Computed values

1. Ag3 Pt1, film with its surfaces parallel to the (010) planes, roughly 8 Å in thickness, corresponding to a {110} face of the cubic parent: HISS calculated bandgap energy 0.00 eV
2. Al1 Au1 Li1 Sc1(110) in F-43m, cubic, 4.5 Å slab: N12-SX calculated bandgap energy 0.21 eV
3. Cd2 Pd9 Ta1 in P4/mmm, tetragonal: optPBE-vdW calculated bandgap energy 0.00 eV
4. Hf1 O8 Ti1 Zr2 in C222, orthorhombic: CAM-B3LYP calculated bandgap energy 7.79 eV
5. wurtzite CdO in P63mc, hexagonal: DFT-HSE06 calculated bandgap energy 1.11 eV; vs experimental value: CdO (Fm-3m): optical gap 2.2 eV
6. Ga3 Pd2 in C2/m, monoclinic: DFT-PBEsol calculated bandgap energy 0.00 eV
7. O8 Sn1 Ti3 in Immm, orthorhombic: DFT-PBEsol calculated bandgap energy 1.69 eV
8. Mo1 Zn3(0001) in P63/mmc, hexagonal, 11.1 Å slab: HSEsol calculated bandgap energy 0.00 eV
9. Fe1 Rh4 Si2(10-11) in R-3m, rhombohedral, 3.5 Å slab: PBEsol+DMFT calculated bandgap energy 0.00 eV
10. Au1 Sb1 Yb1, film with its surfaces parallel to the (10-10) planes, slab thickness of about 8 Å: DFT-PBEsol calculated bandgap energy 0.00 eV
11. MgY2F8 in C2/m, (001) surface, 8.6 Å film: WC calculated bandgap energy 6.96 eV
12. Cs1 Li1 Pb1 Se2(010) in C2/m, monoclinic, 9.0 Å slab: HSE03+SOC calculated bandgap energy 2.13 eV
13. Cu1 F6 Ni1 Sr1(100) in C2, monoclinic, 5.4 Å slab: HISS calculated bandgap energy 5.95 eV
14. Br4 Cs1 H2 K1 in I422, tetragonal: WC calculated bandgap energy 4.58 eV
15. TiTaNi2Si2 in Amm2, (010) surface, 5.9 Å film: MVS calculated bandgap energy 0.00 eV
16. P1 Ru1 S1 in P21/c, monoclinic: HISS calculated bandgap energy 1.60 eV
17. Ta4Mo3 in C2/m, (100) surface, 10.1 Å film: WC calculated bandgap energy 0.00 eV
18. B12 Zr1(001) in Fm-3m, cubic, 7.4 Å slab: sX-LDA calculated bandgap energy 0.00 eV; vs experimental value: bulk B12 Zr1 (Fm-3m): band gap 0 eV (a metal, no gap)
19. As1 In2 Sb1 in C2/m, monoclinic: r2SCAN+SOC calculated bandgap energy 0.00 eV; vs experimental value: InAs0.50Sb0.50 (alloy, zinc blende, F-43m): band gap 0.11 eV (film, 5 K, magneto-infrared transmission)
20. Ba1 Ca2 N4 Sr1 Zn2 in Amm2, orthorhombic: DFT-HSE06 calculated bandgap energy 1.38 eV
21. MgSbSe2Br, (110) film, about 11 Å thick (on the ordered crystal's own axes), with Cl for the outermost Br: HISS+SOC calculated bandgap energy 2.46 eV
22. Hf1 Se6 Ta2 in C2/m, monoclinic: HSE06+D3(BJ) calculated bandgap energy 0.00 eV
23. Hf1 In3 Sc2(101) in P4/mmm, tetragonal, 12.2 Å slab: HSE12s calculated bandgap energy 0.00 eV
24. B2 W1(11-20) in R-3m, rhombohedral, 6.0 Å slab: DFT-HSE06 calculated bandgap energy 0.00 eV; vs experimental value: bulk B2 W1 (P63/mmc): band gap 0 eV (metallic, no gap)